Simulation summary

## orthorhombic Li2MgI4 (#65)
DFT (r2SCAN) results
electron effective mass: 0.45 electron masses

## monoclinic Cr2Mn (#12), -3% (010) biaxial strain
PET-OMat-S (machine-learned potential) results
volume: 10.9 Å³ per atom

## hexagonal Pb5HgS4Se2 (#187)
DFT (r2SCAN) results
volume: 32.5 Å³ per atom

## trigonal IrAgCu2Ga4 (#156)
DFT (r2SCAN) results
volume: 15.3 Å³ per atom

## rhombohedral Ta6Al7 (#166), -1% [11-20] uniaxial strain
DFT-LDA results
density of states within about 0.4 eV of the Fermi level: 0.591 states/eV per atom

## D1a WNi4
hybrid DFT (HSE06) results
density of states within about 0.2 eV of the Fermi level: 0.512 states/eV per atom
shear modulus (Hill average): 103.4 GPa
Young's modulus (Hill average): 273.5 GPa
elastic constant C11: 361.2 GPa
elastic constant C12: 186.8 GPa
elastic constant C13: 217.6 GPa
lab value: WNi4 (alloy, Fm-3m): Young's modulus 253 GPa (film, nanoindentation)

## Na2ZnSnCl6 (R3)
WC results
hole mass (harmonic mean over directions): 1.354 m_e

## rhombohedral Be3ZnTe3S (#160), Cm site ordering, fraction of unlike pairs = 50%
HSE12 results
remark: doubtful: it includes the strain energy of another functional's geometry
energy relative to the R3m order: -0.008 meV/atom

## orthorhombic Mg2La3Sn (#65), +1.2% [010] uniaxial strain
BEEF-vdW results
volume: 31.4 Å³ per atom

## tetragonal ordered Ge0.9Sn0.1 (#82)
PET-OMAD-S (machine-learned potential) results
elastic constant C44: 43.64 GPa
Poisson's ratio (Hill average): 0.255
Vickers hardness (empirical estimate): 5.269 GPa
longitudinal speed of sound in a polycrystal: 4.445 km/s
transverse speed of sound in a polycrystal: 2.548 km/s
elastic Debye temperature: 292.7 K

## HfSn2S5Se (Cm)
r²SCAN+rVV10 results
remark: doubtful
hole mass (harmonic mean over directions): 0.468 m_e

## monoclinic Li2Sn3PbTe6 (#12), at the lattice parameters of Li2Sn3GeTe6
DFT (r2SCAN) results
mean distance to the nearest neighbour: 2.966 Å
mean distance from the Pb site to its 6 nearest neighbours: 3.103 Å

## trigonal Hf3PtS7Se (#156)
HSE06+D3(BJ) results
calculated smallest direct gap: 1.973 eV
hole mass (harmonic mean over directions): 0.901 m_e

## monoclinic indium pyrosilicate (#12), -4.5% biaxial strain parallel to (010), zero out-of-plane strain
DFT (r2SCAN) results
remark: doubtful
hole mass (harmonic mean over directions): 2.186 m_e

## orthorhombic Mn5In (#65)
PET-OMat-S (machine-learned potential) results
formation energy: 0.15 eV per atom

## triclinic C6H6In2F2Se4 (#2), under 1 GPa
rVV10 results
calculated band gap: 2.31 eV